Computed values

lithium gadolinium fluoride [I41/a]
functional: vdW-DF3-opt2
net spin moment: 1.17 μ_B/atom

witherite (barium carbonate)
functional: r2SCAN+D3
cell volume per atom: 15.1 Å³ per atom
lab value: volume 15.23 Å³/atom (diffraction)

RhSb3 [Im-3]
functional: BLYP
E_f: -0.29 eV per atom
lab value: formation enthalpy -135.2 kJ/mol, or -0.3503 eV/atom (powder, high-temperature direct synthesis calorimetry)

α-scandium
functional: PBE+D3
net spin moment: 0.00 μ_B/atom

monazite-type strontium chromate
functional: r2SCANh
E_f: -2.44 eV per atom
lab value: formation enthalpy -1435 kJ/mol (monoclinic)

zinc telluride [F-43m]
functional: rVV10
E_f: -0.43 eV per atom
lab value: formation enthalpy -119 kJ/mol (at 298 K)

NbFeSb [F-43m]
functional: LAK
shear modulus of a randomly oriented polycrystal: 88.2 GPa
orientation-averaged Young's modulus: 225 GPa
effective isotropic Poisson ratio: 0.274
c11: 328 GPa
c12: 84.5 GPa
c13: 84.5 GPa

pyrochlore ytterbium titanate
functional: r2SCANh
c33: 386 GPa
c44: 108 GPa
c66: 108 GPa

cesium lithium sulfate [Pnma]
functional: PBE+D3
cell volume per atom: 16.3 Å³ per atom
lab value: volume 16.25 Å³/atom (diffraction)

NaCl-type tin telluride
functional: MS2
c33: 132 GPa
c44: 15.8 GPa
c66: 15.8 GPa
lab value: C44 11.72 GPa (298 K)

molybdenum diiodide [Cmce]
functional: PBEsol
lattice parameter a: 16.227 Å
lattice parameter b: 12.547 Å
cell length c: 12.537 Å
lab value: a = 15.803, b = 12.562, c = 12.562 Å (diffraction, on the paper's own axes)

vanadyl molybdate [P4/n]
functional: rVV10
E_f: -2.30 eV per atom